CsTlTiF6 (P3m1), -1% uniaxial strain along [11-20] by GGA-PBEsol => volume 17.8 Å³ per atom
PX-phase PbTiO₃, (001)-plane biaxial strain: +3% by HSE => calculated band gap 3.82 eV
trigonal ordered Sn₀.₅Ge₀.₂₅Si₀.₂₅ (P3m1, #156) by PET-OMat-S (machine-learned potential) => shear modulus (Hill average) 31.54 GPa, Young's modulus (Hill average) 77.61 GPa, elastic constant C11 95.14 GPa, elastic constant C12 33.93 GPa, elastic constant C13 17.06 GPa, elastic constant C33 105.8 GPa
ordered HfSe₀.₇₅S₁.₂₅, two-dimensional (2D) nanosheet by revTPSS => ionization energy 5.91 eV
BiSb3S3Te3, sheet, +1.5% biaxial strain in its plane by GGA-PBE => electron effective mass 0.13 electron masses
SnSb₂S₂Te₂, two-dimensional (2D) nanosheet by revPBE (remark: doubtful) => electron affinity 4.82 eV
monoclinic Au₂Ag₃In₅Sn₂ (Cm, #8), (001)-plane biaxial strain: +2% by vdW-DF-C09 => density of states within about 0.4 eV of the Fermi level 0.359 states/eV per atom
alpha-WO₃ (P4/nmm, #129), uniaxial strain ε = +2% along [110] by GGA-PBE => volume 14.3 Å³ per atom; vs measured: unstrained WO3 (P4/nmm): volume = 13.83 Å³/atom (diffraction)
GeAlAsSe (P4/mmm) by GGA-PBE => formation energy -0.21 eV per atom
trigonal ordered In₀.₇₅Ga₀.₂₅Se₀.₇₅S₀.₂₅ (P3m1, #156), (0001) in-plane biaxial strain of +3%, no out-of-plane cell relaxation by DFT-LDA => calculated band gap 0.00 eV
trigonal VNbCN (P3m1, #156), (112̄0)-plane biaxial strain: +3% by GGA-PBEsol => density of states within about 0.2 eV of the Fermi level 0.519 states/eV per atom, mean Fermi velocity 3.355 10⁵ m/s
monoclinic ordered Sc₀.₅In₀.₅N (C2, #5) by PET-OMAD-S (machine-learned potential) => shear modulus (Hill average) 105.0 GPa, Young's modulus (Hill average) 263.4 GPa
trigonal Ga₃PAs₂ (P3m1, #156) by GGA-PBEsol => formation energy -0.33 eV per atom
hexagonal Mg2Ni (P6222), +0.5% biaxial strain in the (11-20) plane by MACE-MPA-0 (machine-learned potential) => energy relative to the unstrained cell 0.322 meV/atom, mean in-plane stress, positive in tension 0.590 GPa
hexagonal BSb (P6̄m2, #187) by rev-vdW-DF2 => bulk modulus 48 GPa
ZnO, +4.5% shear, axes [112̄0] and [0001] by GGA-PBE (remark: doubtful) => mean electronic relative permittivity 4.990; vs measured: unstrained ZnO (P63mc): electronic permittivity = 3.7 (optical frequencies)
η-Hf3N2 (R-3m), +2% uniaxial strain along [0001], other dimensions held by GGA-PBE => mean distance to the nearest neighbour 2.285 Å, shortest distance from N to its first shell of neighbours 2.270 Å, longest distance from N to its first shell of neighbours 2.307 Å
W3Re (Immm), -1.6% uniaxial strain along [010] by PET-OMat-S (machine-learned potential) => energy relative to the unstrained cell 4.761 meV/atom, uniaxial stress, positive in tension -6.036 GPa
orthorhombic TiSnO₄ (Cmmm, #65) by revPBE => volume 11.8 Å³ per atom
SnGeF8 (C2/m), +2% uniaxial strain along [010] by DFT-LDA => calculated smallest direct gap 3.503 eV
orthorhombic ordered Hf₀.₅Zr₀.₅Si₂ (F222, #22) by GGA-PBE => density 6.443 g/cm³, mean distance to the nearest neighbour 2.654 Å, lattice constant a 5.080 Å, lattice constant b 8.644 Å, lattice constant c 8.970 Å, mean distance from the Zr site to its 10 nearest neighbours 2.828 Å
Ti (Im-3m) by GGA-PBEsol => density of states within about 0.2 eV of the Fermi level 2.169 states/eV per atom, mean Fermi velocity 3.103 10⁵ m/s
orthorhombic CrAlO₂Cl₂ (Pmm2, #25), uniaxially strained by +3% along [010], zero transverse strain by LDA+U => largest spin moment on one atom 2.900 μB, energy relative to the unstrained cell 9.556 meV/atom, uniaxial stress, positive in tension 6.654 GPa
orthorhombic AlB₇P₈ (Pmm2, #25) by PBE+D3(BJ) => formation energy 0.11 eV per atom